First-principles data

RbF (Fm-3m) / GW (G₀W₀@PBE) / calculated E_g 9.31 eV; vs observed: band gap 10.5 eV (rocksalt, 80 K, direct, Γ15(3/2)-Γ1 interband threshold, optical absorption)
SrSc2TiO6 (Imm2), on the lattice of BaSc2TiO6 / HSE06 hybrid DFT / calculated E_g 4.56 eV
Hf2TiSnS8, two-dimensional crystal / DFT (PBEsol) / calculated E_g 0.48 eV
cotunnite-type SnCl2 (Pnma), +1.5% biaxial strain in the (100) plane / HSE06@PBE / calculated E_g 3.93 eV; vs observed: unstrained SnCl2 (Pnma): band gap 3.9 eV
MgZn5O6 (R3) / DFT (PBE) / calculated E_g 1.29 eV
Ba2SnTiO6 (Fm-3m), under uniaxial strain of -1% in the [110] direction / DFT (PBEsol) / calculated E_g 2.91 eV
ordered Mg0.25Cd0.25Zn0.5O (P3m1), pressure: 8 GPa / GW (G₀W₀@PBE) / calculated E_g 1.53 eV
SbNbC2 (P6_3mc), pressure: 1 GPa / HSE06@PBE / calculated E_g 0.71 eV
Ta3Nb2VN6 (P-6), under uniaxial strain of +1% in the [0001] direction / r2SCAN meta-GGA / calculated E_g 0.00 eV
ordered Hf1.5Zr0.5TaN3 (C2) / PW91 / calculated E_g 0.00 eV
WTe2, sheet / DFT (PBE) / calculated E_g 1.22 eV
W6RuPt (P4/mmm) / r2SCAN meta-GGA / calculated E_g 0.00 eV
LiNbCl6 (R-3), under uniaxial strain of -2.4% in the [0001] direction / HSE06 hybrid DFT / calculated E_g 3.00 eV
WReSe4 (P-6m2) / DFT-LDA / calculated E_g 0.00 eV
InGaAlP3 (P3m1) / GW (G₀W₀@LDA) / calculated E_g 1.86 eV
MgZnO2 (P3m1), +3% biaxial strain in the (0001) plane / DFT (PBE) / calculated E_g 1.85 eV; vs observed: Mg0.5Zn0.5O (alloy): band gap 4.5 eV (film)
ordered W0.5Mo0.5Se3 (P4mm) / HSE06 hybrid DFT / calculated E_g 0.00 eV
ordered Ge0.25Si0.75O2 (P321) / HSE06@PBE / calculated E_g 6.43 eV
InAlCO (P3m1), biaxial ε_∥ = -1.2%, (0001) plane / LAK / calculated E_g 0.00 eV
TiO2 (P3_221) / r2SCAN meta-GGA / calculated E_g 3.90 eV; vs observed: TiO2 (anatase, I41/amd): band gap 3.2 eV
ordered Hf0.25Zr0.75O2 (P1), uniaxially strained by +3% along [001], zero transverse strain / DFT (PBE) / calculated E_g 3.79 eV
ordered MoS0.75Se1.25 (P3m1), P3m1 atomic arrangement with 30% mixed pairs / HSE06@PBE / calculated E_g 1.01 eV
Sr2Ca2Sb2O (Imm2) / HSE06@PBE / calculated E_g 1.59 eV
Ni4Mg3Si3 (Pm), on the lattice of Ni4Cd3Si3 / DFT-LDA / calculated E_g 0.00 eV
ordered MoTe1.75S0.25 (Cm), biaxial ε_∥ = -1.5%, (001) plane / HSE06@PBE / calculated E_g 0.90 eV
In3Ga4Sb2As5 (R3m) / r2SCAN meta-GGA / calculated E_g 0.00 eV
alpha-PbO2-type SnO2 (Pbcn), -0.75% uniaxial strain along [100] / HSE03 / calculated E_g 2.84 eV; vs observed: SnO2 (Pbcn): band gap 3.74 eV (film, optical transmission)
2H-MoTe2, biaxial ε_∥ = +1.5%, (0001) plane / GW (G₀W₀@PBE) / calculated E_g 0.91 eV; vs observed: unstrained MoTe2 (2H, P63/mmc): band gap 0.86 eV (300 K, near-infrared transmission in diamond anvil cell)
LuAlO3 (C2/m) / PBE0@PBE / calculated E_g 6.78 eV
ZnGa2Se4 (I-4), on the lattice of CdGa2Se4 / DFT-LDA / calculated E_g 1.22 eV; vs observed: unstrained ZnGa2Se4 (defect chalcopyrite, I-4): band gap 2.2 eV (298 K, approximate)
ordered In0.5Ga1.5O3 (Cm), pressure: 6 GPa / DFT (PBEsol) / calculated E_g 1.95 eV; vs observed: In0.5Ga1.5O3 (alloy): band gap 4.55 eV (film)
W3MoS2Se6 (Pm), +3% uniaxial strain along [010] / GFN1-xTB (tight binding) / calculated E_g 1.22 eV